DFT results

Task: estimate the rSCAN result for RuSi2 (space group Fm-3m).
Answer: average volume per atom 14.9 Å³/atom

In experiments on unstrained WN (P-6m2), the volume is 10.23 Å³/atom (diffraction).
Q: What does PET-OMat-S (machine-learned potential) give for WN (space group P6₃/mmc) (+1.5% biaxial strain in the (0001) plane)?
A: The average volume per atom is 10.5 Å³/atom.

Task: estimate the MACE-MPA-0 (machine-learned potential) result for WGa2B2 (space group Imm2).
Answer: average volume per atom 12.5 Å³/atom

Q: What does PBE+D3(BJ) give for MoSSe (space group P3m1)?
A: The average volume per atom is 18.5 Å³/atom.

Task: estimate the vdW-DF-cx result for SnGe3Se4 (space group R3m).
Answer: average volume per atom 24.8 Å³/atom

Task: estimate the GGA-PBE result for ordered Ta₀.₂₅Nb₀.₇₅P (space group Pmmm).
Answer: average volume per atom 16.3 Å³/atom

Task: estimate the r²SCAN result for BaPd₂P₂ (space group I4/mmm) (started as I4/mmm).
Answer: average volume per atom 19.0 Å³/atom

Q: What does GGA-PBE give for MoSi₇C₈ (space group R3m) (at 4 GPa)?
A: The average volume per atom is 10.6 Å³/atom.

Q: What does PET-OMat-S (machine-learned potential) give for Pb₃Ge₁₃ (space group P3m1)?
A: The average volume per atom is 27.4 Å³/atom.

Task: estimate the revPBE+D3(BJ) result for ordered Sn₀.₃₁₂₅Ge₀.₆₈₇₅ (space group P3m1) (at 1 GPa).
Answer: average volume per atom 25.9 Å³/atom

In the lab, GeSe (Pnma) shows a volume of 22.57 Å³/atom (diffraction).
Task: estimate the DFT-LDA result for orthorhombic GeSe.
Answer: average volume per atom 21.8 Å³/atom

Measurements on H4AlNF4 (P42/mbc) find a volume of 8.12 Å³/atom (diffraction).
Q: What does PET-MAD-S 1.6+D3(BJ) (machine-learned potential) give for H4AlNF4 (space group I4/mcm)?
A: The average volume per atom is 8.0 Å³/atom.

Task: estimate the rigid-ion Morse (force field) result for BaSc₂SnO₆ (space group P4/mmm).
Answer: average volume per atom 13.4 Å³/atom

Experiment gives LiPdAl2 (Fm-3m) a volume of 13.81 Å³/atom (diffraction).
Task: estimate the GGA-PBE result for LiPdAl₂ (space group Fm3̄m).
Answer: average volume per atom 14.2 Å³/atom

Q: What does PW91 give for Hf₂AgCd (space group P4mm) (-1.5% biaxial strain in the (001) plane)?
A: The average volume per atom is 20.7 Å³/atom.

Experiment gives BaHgO2 (P6322) a volume of 20.59 Å³/atom (diffraction).
Task: estimate the r²SCAN result for BaHgO₂ (space group R3̄m).
Answer: average volume per atom 23.8 Å³/atom

Q: What does MACE-MPA-0 (machine-learned potential) give for CsPbBrCl₂ perovskite (space group P4/mmm) (-3% biaxial strain in the (100) plane)?
A: The average volume per atom is 38.0 Å³/atom.

Q: What does MACE-MPA-0+D3(BJ) (machine-learned potential) give for ordered CdS₀.₅Se₀.₅ (space group P3m1)?
A: The average volume per atom is 27.1 Å³/atom.

Task: estimate the rev-vdW-DF2 result for BeAu2SiC2 (space group P-6m2).
Answer: average volume per atom 13.2 Å³/atom

Task: estimate the PET-OMat-S (machine-learned potential) result for AlSiGeTaO8 (space group I-4m2) (+1% biaxial strain in the (001) plane).
Answer: average volume per atom 10.5 Å³/atom

Task: estimate the SevenNet-l3i5 (machine-learned potential) result for La₂PbSnO₆ (space group R3̄).
Answer: average volume per atom 16.6 Å³/atom

Task: estimate the GGA-PBE result for ordered VNiSn₀.₂₅Si₀.₇₅ (space group P4̄3m).
Answer: average volume per atom 14.5 Å³/atom

Task: estimate the SevenNet-0 (machine-learned potential) result for ordered CdHf₀.₅Zr₀.₅O₃ (space group I4/m).
Answer: average volume per atom 13.2 Å³/atom

Q: What does GFN1-xTB (tight binding) give for ordered Sn₀.₅Si₄.₅C (space group Cm) (-1% uniaxial strain along [010])?
A: The average volume per atom is 18.2 Å³/atom.

Experiment gives AlCu (C2/m) a volume of 14.03 Å³/atom (diffraction).
Q: What does BLYP give for AlCu (space group P4/mmm)?
A: The average volume per atom is 13.9 Å³/atom.

Q: What does MACE-MPA-0 (machine-learned potential) give for LiNbO3-type ZnSnO3 (space group R3c)?
A: The average volume per atom is 11.7 Å³/atom.

When Ti4AlN3 (P63/mmc) is measured, the volume is 11.33 Å³/atom (diffraction).
Task: estimate the PET-MAD-S 1.6+D3(BJ) (machine-learned potential) result for Ti4AlN3 (space group P63/mmc).
Answer: average volume per atom 11.1 Å³/atom

Task: estimate the PET-OMAD-S (machine-learned potential) result for Mg2CdO3 (space group C2/m) (-1.5% biaxial strain in the (100) plane).
Answer: average volume per atom 10.5 Å³/atom

Experiment gives unstrained TiNiSi (Pnma) a volume of 13.19 Å³/atom (diffraction).
Task: estimate the GGA-PBE result for orthorhombic TiNiSi (space group Pnma) (-2% biaxial strain in the (001) plane).
Answer: average volume per atom 12.9 Å³/atom

Experiment gives ZnO (P63mc) at ambient pressure a volume of 11.90 Å³/atom (293 K, diffraction).
Task: estimate the GGA-PBE result for B4 ZnO (at 10 GPa).
Answer: average volume per atom 11.6 Å³/atom

Task: estimate the r2SCAN+D3(BJ) result for ordered InTe₀.₅Se₀.₅ (space group R3m).
Answer: average volume per atom 32.4 Å³/atom

Task: estimate the GGA-PBEsol result for Sc₂InB₂N₅ (space group Immm) (at 6 GPa).
Answer: average volume per atom 9.5 Å³/atom